First-principles data

- LiRuWO6 (P-421m), transition: Néel: r²SCAN+U fit to orders Curie-Weiss temperature from energy mapping -816 K, magnon bandwidth from energy mapping 64 meV, magnon speed from a fit to the energies of magnetic configurations 16.5 km/s
- Ac2NiCoO6 (P4/mmm): r²SCAN+U highest magnetic moment on any atom 1.78 μ_B, FM stabilisation energy against the most favourable competing order 87 meV per magnetic atom
- Hg2WMoF6 (Fm-3m): GGA-PBE E_f -1.4 eV/atom
- Ruddlesden-Popper Sr3Cr2O7 (I4/mmm): r²SCAN+U crystal density 5.41 g/cm3
- Tl2CdSnSe4 (I-42m): HSEsol calculated smallest direct gap 0.96 eV, crystal density 7.25 g/cm3, energy relative to the most stable decomposition products -14 meV atom⁻¹ [expt.: band gap 1.39 eV (optical), density 7.144 g/cm³ (α, tetragonal, calculated from X-ray lattice parameters)]
- CsBeCl3 (R-3c): r²SCAN+rVV10 calculated smallest direct gap 5.85 eV
- Ra2MnNbO6 (I4/mmm): r²SCAN+U+rVV10 volume 14 A^3/atom
- AgCuRu2O6 (Immm): r²SCAN crystal density 7.49 g/cm3, energy relative to the most stable decomposition products 45 meV atom⁻¹, atomisation energy per atom 4.52 eV/atom, density of states at the Fermi level 0.23 per eV per atom
- BiFeO3 (bismuth ferrite) (Pcca): r²SCAN+rVV10 volume 14 A^3/atom [expt.: BiFeO3 (R3c): volume 12.36 Å³/atom (296 K, diffraction)]
- K2OsTaO6 (P4/mmm): r²SCAN E_f -2.2 eV/atom
- MnFeP2O7 (P1): r²SCAN+U crystal density 3.79 g/cm3, energy relative to the most stable decomposition products 2 meV atom⁻¹
- Pr2CoAlO6 (C2/m), no spin: r²SCAN volume 11 A^3/atom
- EuPt4B (P6/mmm): GGA-PBE volume 17 A^3/atom [expt.: volume 16.94 Å³/atom (293 K, diffraction)]
- BaFe2O4 (barium monoferrite) (P6322): r²SCAN+U crystal density 4.56 g/cm3, energy relative to the most stable decomposition products 21 meV atom⁻¹ [expt.: BaFe2O4 (hexagonal, P63/mmc): density 4.78 g/cm³ (298 K, X-ray)]
- LaNi5Ge3 (Cmcm): r²SCAN volume 15 A^3/atom
- Cr2BS4 (Fd-3m): GGA-PBE volume 15 A^3/atom
- PtPS (P21/c): HSEsol magnetic moment 0.0 μ_B/atom
- K3Ru4P4 (I4/mmm): r²SCAN crystal density 3.99 g/cm3, atomisation energy per atom 4.46 eV/atom, density of states at the Fermi level 0.39 per eV per atom
- LuCuTe2 (P3m1), compare: mixture: LDA against the same mixture formation energy with respect to competing phases (LDA) 32 meV atom⁻¹
- CsRuNb2Te6 (P21/m): r²SCAN+rVV10 magnetic moment 0.0 μ_B/atom
- Mn(OH)3·H2O (Pc): r²SCAN volume 7 A^3/atom
- B2 YIn(210): r²SCAN surface energy γ 1.1 J/m2
- LiMg2Ge (Fm-3m): GGA-PBE E_f -0.1 eV/atom
- NaY3Zn2Bi4 (P63/mmc): r²SCAN magnetic moment 0.0 μ_B/atom